DFT results

HSE06 hybrid DFT run on RuTi₃Al₄ [P4/mmm], on the lattice of RuCu3Al4 finished: density of states within about 0.2 eV of the Fermi level = 0.416 states/eV per atom, shear modulus (Hill average) = 55.14 GPa, Young's modulus (Hill average) = 153.5 GPa, elastic constant C11 = 371.0 GPa, elastic constant C12 = 99.00 GPa, elastic constant C13 = 240.2 GPa
TM run on orthorhombic germanium selenide, -0.75% uniaxial strain along [010] finished: calculated smallest direct gap = 0.859 eV [experiment: unstrained GeSe (Pnma): smallest direct gap = 1.15 eV (single crystal, room-temperature absorption)]